{"formula": "BiAgNaK", "sg": "P4/nmm", "xc": "r2SCAN+rVV10", "computed electronic band gap [eV]": 0.00}
{"formula": "Cs2TlIrCl6", "sg": "Fm-3m", "xc": "PBEsol", "computed electronic band gap [eV]": 1.58}
{"formula": "WAl₂O₆", "sg": "P-31m", "xc": "DD-r2SCANH with spin-orbit coupling", "computed electronic band gap [eV]": 4.37}
{"formula": "LiBaAuSnAs", "sg": "P4/nmm", "xc": "PBE", "computed electronic band gap [eV]": 0.00}
{"formula": "TiOF₂", "sg": "P4mm", "experimental value": "TiOF2 (cubic, Pm-3m): band gap 2.97 eV (powder, UV-Vis diffuse reflectance)", "xc": "rev-vdW-DF2", "computed electronic band gap [eV]": 2.88}
{"formula": "Hg2MoO4", "sg": "C2/c", "xc": "HSE06", "computed electronic band gap [eV]": 3.25}
{"formula": "AlZn₂SbN₄", "sg": "Pc", "xc": "HSE06", "computed electronic band gap [eV]": 2.59}
{"formula": "RbB3O5", "sg": "P41", "xc": "DD-r2SCANH with spin-orbit coupling", "computed electronic band gap [eV]": 9.15}
{"formula": "ordered Hf₀.₅Ti₀.₅Mo", "sg": "Fm-3m", "xc": "r²SCAN", "computed electronic band gap [eV]": 0.00}
{"formula": "WCaO₄", "sg": "I4₁/a", "xc": "r²SCAN", "computed electronic band gap [eV]": 4.60}
{"formula": "cubic CsSnBr3", "sg": "Pm-3m", "xc": "G0W0 with spin-orbit coupling", "computed electronic band gap [eV]": 0.83}
{"formula": "Tl2I3O3", "sg": "Cm", "xc": "r2SCAN+rVV10", "computed electronic band gap [eV]": 1.83}
{"formula": "Sr₂AgLiO₄", "sg": "P4/mmm", "xc": "HSE06", "computed electronic band gap [eV]": 2.21}
{"formula": "BeCN₂", "sg": "I-4m2", "xc": "DD-RSH-CAM", "computed electronic band gap [eV]": 6.35}
{"formula": "GaGeTe", "sg": "R-3m", "xc": "G0W0 with spin-orbit coupling", "computed electronic band gap [eV]": 1.03}
{"formula": "Sr₂SiP₄", "sg": "I-42d", "xc": "r2SCAN+rVV10", "computed electronic band gap [eV]": 1.04}